First-principles data

HSE06 gives LaRu₄P₁₂ in Im-3 a formation energy of -0.86 eV per atom.
r2SCAN+D4 predicts that chalcopyrite zinc silicon diphosphide in I-42d has a calculated band gap of 1.53 eV. Experiment gives it a band gap of 2.15 eV (chalcopyrite, single crystal, 77 K, pseudodirect, lowest of three valence bands, polarized optical absorption).
LDA gives Heusler Co₂FeGe a lattice constant a of 5.579 Å. Experiment gives Co2FeGe (Fm-3m) a = 5.738 Å (Heusler).
BLYP predicts that wurtzite ZnO in P63mc (remark: the highest polar mode's) has a TO phonon at Γ of 349 cm⁻¹. Experiment gives it a zone-centre TO phonon of 380 cm⁻¹ (wurtzite, A1 (E parallel to c)).
r2SCAN+rVV10 predicts that skutterudite CoAs3 in Im-3 has a volume of 17.1 Å³ per atom. When it is measured, the volume is 17.20 Å³/atom (diffraction).
r2SCAN0 predicts that cubic perovskite thallium manganese trichloride in Pm-3m has a formation energy of -1.61 eV per atom.
revPBE predicts that RuO2 in P42/mnm (remark: without LO-TO splitting) has a highest zone-center phonon of 661 cm⁻¹. When RuO2 (P42/mnm) is measured, the highest zone-centre phonon is 716 cm⁻¹ (rutile, single crystal, B2g, highest of Raman-active modes only, Raman scattering).
PBEsol predicts that rock salt europium monosulfide has a lattice constant a of 5.727 Å. Experimentally, it has a = 5.96 Å (NaCl type).